## SnHgS2 [Pm]
mBJ results
computed bandgap: 0.00 eV

## In2Al2NAs3 [Pm], uniaxial strain ε = -1.2% along [100]
WC results
computed bandgap: 0.00 eV

## SnI2 [Pnma]
r2SCAN+rVV10 results
computed bandgap: 2.11 eV
experimental value: SnI2 (C2/m): optical gap = 2.57 eV (the direct exciton band, at 13 K, by polarised reflectivity, on a single crystal)

## elpasolite Cs2LiYCl6 [Fm-3m]
TASK results
computed bandgap: 6.54 eV
experimental value: band gap = 7.5 eV (estimate from optical spectroscopy)

## molybdenum(IV) telluride, two-dimensional structure, in-plane ε_xx = ε_yy = +1%
rev-vdW-DF2 results
computed bandgap: 1.05 eV

## ordered Si0.75Sn0.25 [P-4m2], +1.6% equibiaxial strain in (001)
GW (G0W0 from PBE) results
computed bandgap: 0.77 eV

## Pt2Ru2GeSi3 [Pm], -1.5% equibiaxial strain in (001)
PBEsol results
computed bandgap: 0.00 eV

## Nb2WCN2 [Ima2]
r²SCAN results
computed bandgap: 0.00 eV

## In4ISe2S [Cm], at 1 GPa
PBEsol results
computed bandgap: 0.00 eV

## CuSbOSe [R3m]
PBE results
computed bandgap: 0.33 eV

## antifluorite dirubidium sulfide, at 1 gigapascals
HSE06@PBE results
computed bandgap: 3.12 eV

## Zn2SnGeO6 [R3], +1.6% biaxial strain in the (10-10) plane, other dimensions held
HSE06@PBE results
computed bandgap: 2.90 eV

## Na3MnCPO7 [P21/m], uniaxially strained by +2% along [001], zero transverse strain
PBEsol results
computed bandgap: 1.97 eV

## Ga4Te2SeS, two-dimensional structure, uniaxial ε = -1% along the shortest lattice translation
LDA results
computed bandgap: 1.50 eV

## ZrRuN2 [P-3m1]
SCAN results
computed bandgap: 0.00 eV

## Pt3NiAl4 [R3], +1% biaxial strain parallel to (0001), zero out-of-plane strain
r²SCAN results
computed bandgap: 0.00 eV